Computed values

CoPt3Ni4 in Cm, #8, Al dopant on a Pt site (site 3 of 3), 1 out of 12 by DFT-HSE06 → density of states within about 0.4 eV of the Fermi level 0.293 states/eV per atom, spin polarisation near the Fermi level -25.72 %, net spin moment of the cell 26.28 μB, largest spin moment on one atom 2.308 μB
Ca2TeF2 in Fmmm, #69 by DFT-HSE06 → volume 19.7 Å³/atom
Cd3Se2Te in Cc, #9, (0 1 0) slab, film thickness 3.8 Å by vdW-DF-cx → electron affinity 3.93 eV
SrGa2Al in Pnma, #62, (0 0 1) slab, film thickness 11.4 Å by DFT-r2SCAN (remark: doubtful) → density of states within about 0.2 eV of the Fermi level 0.371 states/eV per atom
Sc2Ni2O7 in Fd-3m, #227 by DFT-HSE06 → computed widest gap near the Fermi level 2.071 eV, computed gap between filled and empty levels 2.071 eV
Ti2Pt3Pd3 in P6_3/mmc, #194, neutral Pd antisite on the Ti site (site 1 of 2), supercell size: 48 atoms by DFT-PBEsol → density of states within about 0.4 eV of the Fermi level 0.522 states/eV per atom
W2Mo2SSe7 in P3m1, #156, neutral vacancy on the Mo sublattice (next to 6 Se), 36-atom cell, chemical potentials of the pure elements by r2SCAN+D3(BJ) → defect formation energy 5.70 eV
Cs2Mo3As3 in P-6m2, #187, Ge dopant on an As site (site 2 of 2), 1 out of 12 by DFT-PBEsol → substitution energy 1.11 eV
TiMo2Se2Te4 in P3m1, neutral Mo vacancy (site 2 of 2), 36-atom cell by DFT (LDA) → computed gap between filled and empty levels 0.000 eV
WMoSSe3 in P-6m2, #187, Sb dopant on a Mo site, 1 out of 6 by HISS (remark: doubtful: the moment doesn't fit the electron count, so bands are partly filled on this k-mesh) → computed gap between filled and empty levels 0.000 eV, net spin moment of the cell 0.778 μB, largest spin moment on one atom 0.385 μB
Pt3PdNi4 in P4mm, #99, (1 1 0) slab, film thickness 9.5 Å by DFT-r2SCAN → net moment 0.63 μB/atom
CrAg7 in Fm-3m, neutral Ag vacancy (next to 10 Ag and 2 Cr), 32-atom cell, Cr-rich by DFT-PBEsol → defect formation energy 1.36 eV
Ba2AgZn3Sb4 in P-4m2, Sn substituting for Sb (site 1 of 3), 12.5% Sn by DFT-PBEsol → lattice constant a 4.939 Å, lattice constant c 10.49 Å, mean distance from the doped site to its 4 nearest neighbours 2.731 Å, change in volume per atom -0.146 %
Pt4Ag in R-3m, #166, neutral vacancy on the Pt sublattice (next to 3 Ag and 9 Pt), Ag-rich case, periodic cell with 35 atoms by r2SCAN+SOC (remark: doubtful: it includes the strain energy of another functional's geometry) → defect formation energy 1.17 eV
Ir3Co5Ni2 in P3m1, Au substituting for Ir (next to 9 Ir and 3 Ni), 11.1% Au by DFT-r2SCAN → density of states within about 0.4 eV of the Fermi level 0.944 states/eV per atom, spin polarisation near the Fermi level -41.52 %, net spin moment of the cell 35.56 μB, largest spin moment on one atom 2.076 μB
delafossite AgInO2 in R-3m, Sc substituting for Ag, 1 in 7 by N12-SX → computed widest gap near the Fermi level 1.299 eV, computed gap between filled and empty levels 0.438 eV; vs experiment: undoped AgInO2 (R-3m): band gap = 2.0 eV
W3MoS8 in P-6m2, #187, neutral S antisite on the Mo site, supercell size: 48 atoms by CAM-B3LYP (remark: doubtful) → computed widest gap near the Fermi level 3.188 eV; vs experiment: Mo0.25W0.75S2 (alloy, P63/mmc): band gap = 2.27 eV (1 layer, 300 K, scanning tunnelling spectroscopy)
Mn3Ga2Al in Cmmm, #65, (1 0 0) slab, film thickness 3.8 Å by DFT-PBEsol → net moment 1.51 μB/atom
CaAu7 in Fm-3m, neutral Ca-on-Au antisite (next to 10 Au and 2 Ca), 32-atom cell by DFT-r2SCAN → mean outward shift of the defect site's first shell of neighbours 0.038 Å, largest shift of a host atom 0.163 Å
Hf2TaSSe5 in P3m1, #156, neutral S antisite on the Se site (site 5 of 5), 36-atom cell, chemical potentials of the pure elements by r2SCAN+D3(BJ)-ATM → defect formation energy -0.55 eV
SiO2 in Cc, Ag substituting for Si (site 2 of 2), 1 in 12 by DFT-r2SCAN (remark: doubtful: the cell isn't fully relaxed) → net spin moment of the cell 3 μB, largest spin moment on one atom 0.802 μB
K2HgSeTe in P21/m by DFT-r2SCAN → hole mass (harmonic mean over directions) 0.386 m_e
Mg3YPd4 in P4/mmm, Zr substituting for Y, 1 in 4 by MS-B86bl → density of states within about 0.4 eV of the Fermi level 0.407 states/eV per atom
Ba4Au2S4BrCl in P2/m, #10 by GW (G0W0@PBE) (remark: doubtful: the cells may differ in a second way, such as a distortion that only some of them made, so their differences needn't come from the stated change) → computed band gap 3.29 eV
Hg2SeTe in Pmn2_1, #31, (0 1 0) slab, film thickness 9.0 Å by DFT-r2SCAN → ionization energy 5.24 eV
SrNb5O8 in P4/m, #83, Ta dopant on a Nb site (4-fold site), 1 out of 10 by optB86b-vdW (remark: doubtful: it includes the strain energy of another functional's geometry) → substitution energy -0.24 eV
In2Al3As3Sb2 in Imm2, #44, neutral vacancy on the Sb sublattice (next to 4 In), 50-atom cell, chemical potentials of the pure elements by SevenNet-l3i5 (machine-learned potential) → defect formation energy 0.62 eV
Ca2N in R-3m, #166, neutral O interstitial, supercell size: 36 atoms by SOGGA → density of states within about 0.4 eV of the Fermi level 0.287 states/eV per atom
MgZn5SSe5 in Pm by WC (remark: doubtful: it includes the strain energy of another functional's geometry) → energy of formation -0.78 eV/atom
SrMg2InGe in I4mm, #107, neutral Mg antisite on the In site, supercell size: 25 atoms by r2SCAN+rVV10 → density of states within about 0.4 eV of the Fermi level 0.245 states/eV per atom
GeSiCSn in Pmm2, #25, (0 1 0) slab, film thickness 16.9 Å by DFT-PBEsol → surface energy 1.05 J/m2
Mo2C in Pnnm, #58 by BEEF-vdW → computed band gap 0.00 eV; vs experiment: MoC0.5 (alloy, β, hexagonal, P63/mmc): band gap = 0 eV (a metal, no gap)